Q: What does GGA-PBEsol give for niobium dioxide (space group #62)?
A: The average volume per atom is 12.6 Å3/atom.
When NbO2 (I41/a) is measured, the volume is 11.68 Å³/atom (diffraction).